Computed values

LiBSe2 (I-42d) by evGW0@PBEsol -> threshold energy for strong absorption (10 per micrometer) 4.840 eV, reflectance at 589 nm 17.92 %, n(589 nm) 2.468, imaginary part of the refractive index at 589 nm 0.000, n(193 nm) 3.200, imaginary part of the refractive index at 193 nm 1.748
C6H4BrNO2 (P1, No. 1), P = 2 GPa by r²SCAN+D3(BJ) (remark: doubtful) -> reciprocal of the direction-averaged inverse hole effective mass 2.235 m_0
SrGeP2O8 (C2/m, No. 12) by PBEsol -> calculated lowest direct band-gap energy E_dir 4.449 eV
Cr3Hf2Ta3C8 (P2/m), +4.5% uniaxial strain along [001] by HSE06 -> calculated energy gap 0.0 eV
tetragonal Cr2B, (001) in-plane biaxial strain of +2% by PBEsol -> electronic DOS in a window of about ±0.2 eV centered on the Fermi energy 0.942 states/eV per atom, strain-induced change in total energy 12.79 meV/atom, mean in-plane normal stress in the tension-positive convention 10.56 GPa
YFe2S6 (P-31m, No. 162) by HSE06 -> maximum atom-resolved spin moment 0.523 Bohr magnetons
CdTiVO4 (Cm), on the lattice of MnTiVO4 by r2SCAN -> electronic DOS in a window of about ±0.2 eV centered on the Fermi energy 0.297 states/eV per atom, spin polarization near the Fermi level 86.68 %, maximum atom-resolved spin moment 2.223 Bohr magnetons
Al5P2As3 (I-4m2, No. 119), P = 2 GPa by HSE06 -> cell volume per atom 21 Å³/atom
Cu2InMnSe4 (I-42m) by MACE-MPA-0 (machine-learned potential) -> E_f -0.4 eV atom⁻¹
NaLiCuF6 (P312, No. 149) by WC -> net magnetic moment μ 0.1 Bohr magnetons per atom
zeta-Fe2N-type CV2, under uniaxial strain of +1% in the [100] direction by r2SCAN -> cell volume per atom 11 Å³/atom [lab value: unstrained CV2 (Pbcn): volume = 10.99 Å³/atom (diffraction)]
Na2TiWN4 (I-4, No. 82) by MS-PBEl -> calculated energy gap 2.7 eV
Sr3AsClBr2 (P4/mmm, No. 123), (001) in-plane biaxial strain of -1% by HSE06 -> cell volume per atom 34 Å³/atom
MgGeO3 (R3), -2.4% biaxial strain in the (0001) plane by rigid-ion Morse (force field) -> cell volume per atom 9 Å³/atom [lab value: unstrained MgGeO3 (C2/c): volume = 10.88 Å³/atom (293 K, diffraction)]
L12 Fe3Ge, under uniaxial strain of +1% in the [001] direction by PBEsol -> orbital moment of the most magnetic element 0.056 Bohr magnetons, strain-induced change in total energy 0.330 meV/atom, stress along the uniaxial loading direction (positive for tension) 1.021 GPa
Ni3PdPt4Pb4 (I4mm), +3% biaxial strain in the (100) plane by r2SCAN -> lattice parameter along the a axis 5.609 Å, cell length c 13.74 Å, density ρ 14.58 g/cm3, nearest-neighbor distance averaged over all atoms 2.695 Å, minimum first-shell distance around Pb 2.769 Å, d_max from Pb to its first coordination shell 3.168 Å